crystal	symmetry	system	method	remark	result	experimental value
L12 Fe3Pd	Pm-3m	-	MACE-MPA-0 (machine-learned potential)	-	lowest zone-center optical phonon frequency (negative if imaginary) 125.5 1/cm	-
Ge2Ni3Pt2Si3	P3m1	-	SCAN	-	theoretical E_gap 0.00 eV	-
MoW3	Fm-3m	-2% biaxial strain in the (001) plane	PET-MAD-S 1.6 (machine-learned potential)	-	strain energy per atom 18.30 meV atom⁻¹; mean in-plane stress σ_∥ (positive = tensile) -9.420 GPa	-
C2GePb3	P3m1	-	PET-MAD-S 1.6 (machine-learned potential)	-	Hill shear modulus 27.14 GPa; Young's modulus (Voigt–Reuss–Hill average) 70.61 GPa; C11 96.90 GPa; C12 37.40 GPa; C13 39.51 GPa; C33 105.0 GPa	-
Pb2SiGe3	P3m1	-	optB88-vdW	-	density of states within about 0.4 eV of the Fermi energy 0.197 states/eV per atom	-
Al3NO3	R-3m	in the Ga3NO3 lattice	DFT (PBE)	-	average nearest-neighbour interatomic distance 1.950 angstrom; first-shell ⟨d⟩ at the Al site 2.018 angstrom	-
KLuS2	R-3m	at a pressure of 0.5 GPa	DFT-LDA	-	m_e* 0.46 m₀	-
PtTe	-	sheet	DFT (PBEsol)	without LO-TO splitting	highest-frequency Γ mode without LO–TO splitting 176 1/cm	-
Sc6AlInN8	P2/m	-1% uniaxial strain along [010]	DFT (PBE)	-	a-axis length 5.541 angstrom; lattice constant b 3.158 angstrom; c-axis lattice parameter 10.49 angstrom; ρ 4.812 g/cm³; average nearest-neighbour interatomic distance 2.214 angstrom; minimum first-shell distance around In 2.280 angstrom	-
HfO4Si	Fmmm	-	DFT (PBE)	-	m_e* 0.76 m₀	-
Mg5ZnO6	C2/m	-3% biaxial strain in the (001) plane	PET-MAD-S 1.6 (machine-learned potential)	-	volume 8.9 Å3/atom	-
AlGa2As3	I-4m2	on the lattice of AlGa2P3	HSE06@PBE	-	theoretical E_gap 1.83 eV	-
As2Pd2Sr	P4/nmm	-	DFT (PBEsol)	doubtful	density of states within about 0.2 eV of the Fermi energy 0.499 states/eV per atom	-
AuCl3In2	P-3m1	-	DFT (PBEsol)	-	ρ 5.618 g/cm³; average nearest-neighbour interatomic distance 2.921 angstrom; a-axis length 4.214 angstrom; avg. NN distance at the In site (6 neighbors) 3.102 angstrom	-
O6PPb2Sb	Pmm2	-	DFT (PBEsol)	-	volume 14.6 Å3/atom	-
Ba2LaO6Ru	P-1	+2% axial strain along [100] at fixed cross-section	HSE06@PBE	-	theoretical E_gap 2.17 eV	-
AlN	Pa-3	-	HSE06 hybrid DFT	-	theoretical direct band gap 3.490 eV	AlN (F-43m): smallest direct gap = 5.93 eV (film, spectroscopic ellipsometry)
BaCaIN	Pmm2	at a pressure of 2 GPa	DFT (PBEsol)	-	distance from N to its farthest first-shell neighbor 2.496 angstrom; ΔV/V -5.727 %	-
AlCo2Ir	P4/mmm	-	DFT (PBEsol)	-	volume 11.8 Å3/atom	-
BaCdF4	R-3m	-	SevenNet-0 (machine-learned potential)	-	lowest zone-center optical phonon frequency (negative if imaginary) 38.22 1/cm	-
CuLaSTe	P21/c	-0.75% isotropic strain within the (010) plane	DFT (PBEsol)	-	volume 22.4 Å3/atom	unstrained CuLaSTe (P21/c): volume = 23.46 Å³/atom (153 K, diffraction)
ZrSi2	I4/mmm	-	PBE+SOC	without LO-TO splitting	highest-frequency Γ mode without LO–TO splitting 278 1/cm	-
HfSi6TaV	P2	-	MACE-MPA-0 (machine-learned potential)	-	E_f -0.42 eV atom⁻¹	-
AlLa2O6Y	R-3	-	DFT (PBE)	-	E_f -3.34 eV atom⁻¹	-
Co5Hf18SiSn3	Pm	-	DFT (PBE)	-	E_f -0.36 eV atom⁻¹	-
C3Ge5	P3m1	-	DFT-LDA	-	E_f 1.12 eV atom⁻¹	-
HfTaSe2Te2	Cm	-	PBE+D3(BJ)	doubtful: the average over energy may be far from the value at the Fermi level itself, and can even change the other way	density of states within about 0.4 eV of the Fermi energy 0.478 states/eV per atom	-
Ni4PtTi5	P4/mmm	in the PtNi4Al5 lattice	DFT (PBEsol)	-	density of states within about 0.2 eV of the Fermi energy 1.257 states/eV per atom	-
MoW2	P-3m1	+1.5% biaxial strain parallel to (0001), zero out-of-plane strain	PET-MAD-S 1.6 (machine-learned potential)	without LO-TO splitting	highest-frequency Γ mode without LO–TO splitting 189 1/cm	-
Co5Pd3	Pm	+1% biaxial strain parallel to (100), zero out-of-plane strain	DFT (PBEsol)	-	net magnetic moment μ 1.21 μ_B/atom	-
GaIn3Se2Te2	P3m1	-	PET-OMAD-S+D3(BJ) (machine-learned potential)	-	E_f -0.31 eV atom⁻¹	-
Cl4MnNa2	Pbam	-	LDA+U	-	highest spin moment of any atom 4.587 μ_B	-